First-principles data

| Formula | Space group | System | Functional | Volume per atom [Å3/atom] | experiment |
|---|---|---|---|---|---|
| ZrNbCSi | P-3m1 | - | DFT (LDA) | 15 | - |
| GeS | P3m1 | - | DFT (LDA) | 21 | GeS (Pnma): volume 20.48 Å³/atom (diffraction) |
| GeSiCSn | P3m1 | - | SCAN+rVV10 | 18 | - |
| SrAg2Al3 | P6/mmm | - | DFT-PBEsol | 20 | - |
| Ba2WO5 | Pnma | +1% strain applied along the [001] axis | PET-MAD-S 1.6 (machine-learned potential) | 15 | - |
| HgZn2STe2 | I-4m2 | - | PET-MAD-S 1.6 (machine-learned potential) | 27 | - |
| TiTaCr4 | F-43m | +2% equibiaxial strain in (110) | MACE-MPA-0 (machine-learned potential) | 14 | - |
| Ti4ZnInN2 | P-6m2 | - | rVV10+U | 14 | - |